DFT results

Formula, Symmetry, Case, Functional, Remark, Average volume per atom [Å³/atom], experimental value
ZrV2N, P4/nmm, -, r2SCAN meta-GGA, -, 13.0, -
tetragonal Li2CdI4, I-42m, -, BEEF-vdW, -, 39.4, -
hexagonal MnIn, P6/mmm, -, DFT-LDA, doubtful, 16.7, -
1T-vanadium(IV) telluride, -, "biaxial ε_∥ = -4.5%, (0001) plane", HSE06+D3(BJ), -, 23.2, unstrained VTe2 (C2/m): volume = 24.47 Å³/atom (diffraction)